Simulation summary

| Crystal | Symmetry | Case | Theory | Remark | Result | measured |
|---|---|---|---|---|---|---|
| wurtzite InAs | P63mc | -1% biaxial strain in the (11-20) plane | DFT (LDA) | - | E<sub>strain</sub> 1.827 meV/atom; ⟨σ<sub>∥</sub>⟩ (tension positive) -1.077 GPa | - |
| trigonal CNb<sub>2</sub> | P-3m1, #164 | under biaxial strain of +1% in the (0001) plane, other dimensions fixed | DFT-PBE | - | frequency of the lowest Γ-point optical mode (negative values denote imaginary frequencies) 142.8 1/cm | - |
| trigonal Ge<sub>3</sub>Si | P3m1, #156 | under uniaxial strain of -1.5% in the [0001] direction | rSCAN | - | E<sub>strain</sub> 2.983 meV/atom; uniaxial stress (+ tensile, − compressive) -2.873 GPa | - |
| tetragonal Fe<sub>2</sub>MgO<sub>4</sub> | I4<sub>1</sub>/amd, #141 | biaxial ε<sub>∥</sub> = +0.8%, (100) plane | SevenNet-0 (machine-learned potential) | doubtful | E<sub>strain</sub> 1.121 meV/atom; ⟨σ<sub>∥</sub>⟩ (tension positive) 2.014 GPa | - |
| monoclinic Mo<sub>4</sub>TaTi | P2/m, #10 | biaxial ε<sub>∥</sub> = +0.75%, (001) plane | DFT-r2SCAN | - | distance from Ti to its farthest first-shell neighbor 3.162 Å; strain along the (001) plane normal -0.740 % | - |
| monoclinic GeSi | Cm, #8 | - | DFT-PBEsol | doubtful: it includes the strain energy of another functional's geometry | formation enthalpy 0.02 eV atom⁻¹ | - |
| rhombohedral Co<sub>3</sub>InS<sub>2</sub>Sn | R-3m, #166 | - | DFT-PBEsol | - | calculated bandgap 0.15 eV | - |
| alpha-alane (AlH<sub>3</sub>) | - | under uniaxial strain of +2% in the [0001] direction | DFT (LDA) | - | atomic volume 7.9 Å³/atom | unstrained AlH3 (Pnnm): volume = 9.52 Å³/atom (293 K, diffraction) |
| cubic CsPbF3 | Pm-3m | +1% uniaxial strain along [111], other dimensions held | mBJ | - | calculated bandgap 3.62 eV | - |
| tetragonal MoPt | P4/mmm, #123 | fixed CoPt cell | DFT-r2SCAN | without LO-TO splitting | highest-frequency Γ mode without LO–TO splitting 257 1/cm | - |
| hexagonal Co<sub>6</sub>MoW | P-6m2, #187 | - | DFT (LDA) | - | N(E) within ~0.2 eV of E<sub>F</sub> 0.982 states/eV per atom; spin polarization around the Fermi energy -0.19 %; maximum atom-resolved spin moment 0.163 μB | - |
| KLaNBr | R3m | +1.6% biaxial strain in the (11-20) plane | DFT-PBEsol | - | calculated direct band gap 2.546 eV | - |